Simulation summary

DFT-PBE run on Nb2GaC MAX phase (space group P63/mmc) finished: mean density of states in a window of roughly ±0.2 eV centred on EF = 0.433 states/eV per atom
LAK run on Zn2SSe (space group P-4m2), +1.5% biaxial strain in the (001) plane finished: computed electronic band gap = 2.40 eV
DFT (LDA) run on LiGaO2 (space group P4/mmm) finished: D_calc = 5.651 g/cc, average nearest-neighbor distance = 1.885 Å, a-axis length = 2.911 Å, c = 3.769 Å, shortest Ga nearest-neighbor distance = 1.885 Å [lab value: LiGaO2 (orthorhombic, class 2mm, Pna21): density 4.19 g/cm³]
PET-MAD-S 1.6 (machine-learned potential) run on Tl2InI3 (space group Cmmm) finished: K0 = 18 GPa
DFT-PBEsol run on Co3Pt3Ni2 (space group R3m) finished: mean density of states in a window of roughly ±0.2 eV centred on EF = 1.249 states/eV per atom, spin polarization near the Fermi level = -66.03 %, largest single-site spin moment (m_max) = 1.937 μB
DFT-PBEsol run on CSi7 (space group R3m) finished: lowest optical-branch frequency at the BZ center (negative for an imaginary mode) = 87.30 cm^-1
PBEsol+SOC run on RhPt (space group P4/mmm), (110) biaxial strain, ε = +0.8% finished: computed electronic band gap = 0.00 eV
DFT-PBEsol run on PtCu3 (space group P-6m2) finished: mean atomic volume = 12.5 Å³ per atom
BLYP run on AgInAsCl (space group P3m1), (0001) biaxial strain, ε = -2% finished: ΔE vs. the undeformed cell = 5.450 meV/atom, average of the two in-plane principal stresses (tension taken as positive) = -1.347 GPa
DFT-PBE run on Cd2SnMgO4 (space group Pmm2), (001) biaxial strain, ε = +0.8% finished: ΔE vs. the undeformed cell = 0.571 meV/atom, average of the two in-plane principal stresses (tension taken as positive) = 0.717 GPa
r2SCAN+D3(BJ) run on AlB5N3P3 (space group Amm2) finished: formation energy = 0.02 eV atom⁻¹
DFT-PBEsol run on ordered In0.5Ga0.5P0.5Sb0.5 (space group R3m), (0001) biaxial strain, ε = -0.75% finished: ΔE vs. the undeformed cell = 1.318 meV/atom, average of the two in-plane principal stresses (tension taken as positive) = -0.996 GPa
DFT-r2SCAN run on FeInO3 (space group R32) finished: net magnetization = 0.00 μB/atom
DFT-PBE run on Zr3Ge3N8 (space group R3) finished: mean atomic volume = 13.2 Å³ per atom
GW (G₀W₀@PBE) run on wurtzite indium(III) phosphide (space group P63mc) finished: computed electronic band gap = 1.06 eV [lab value: InP (P63mc): band gap 1.42 eV (nanostructure, 300 K, photoluminescence)]
PET-OMAD-S (machine-learned potential) run on Se2MoO9 (space group Cmmm) finished: lowest optical-branch frequency at the BZ center (negative for an imaginary mode) = -209.8 cm^-1
DFT-PBE run on TaWMo2 (space group P2/m), (001) in-plane biaxial strain of +2%, no out-of-plane cell relaxation finished: mean density of states in a window of roughly ±0.2 eV centred on EF = 0.434 states/eV per atom, mean carrier speed at the Fermi energy = 7.013 10⁵ m/s, ΔE vs. the undeformed cell = 22.08 meV/atom, average of the two in-plane principal stresses (tension taken as positive) = 10.59 GPa
rev-vdW-DF2 run on ordered GeS0.5Se0.5 (space group Pmn21) finished: longest S–neighbour distance in the first coordination sphere = 2.497 Å
DFT-PBEsol run on ordered AgInI0.5Cl0.5Br (space group P4mm) finished: mean atomic volume = 33.1 Å³ per atom
DFT-PBEsol run on Cu2O (space group Pn-3m) (remark: without LO-TO splitting) finished: highest Γ-point phonon frequency = 654 cm^-1 [lab value: highest zone-centre phonon 605 cm⁻¹ (cuprite, single crystal, infrared reflectance with Kramers-Kronig transformation)]
PET-OMat-S (machine-learned potential) run on YGa2Al3N6 (space group Cm) finished: formation energy = -1.06 eV atom⁻¹
DFT-PBEsol run on Si3C (space group P3m1), (0001) biaxial strain, ε = +1.6% finished: mean density of states in a window of roughly ±0.4 eV centred on EF = 0.195 states/eV per atom, ΔE vs. the undeformed cell = 3.494 meV/atom, average of the two in-plane principal stresses (tension taken as positive) = 3.080 GPa
SevenNet-0 (machine-learned potential) run on In2Ga (space group Fmmm), chemically ordered, Fmmm finished: mean atomic volume = 25.0 Å³ per atom
revPBE+D3(BJ) run on Ga4NP3 (space group P-4m2) finished: computed direct gap Eg,dir = 0.622 eV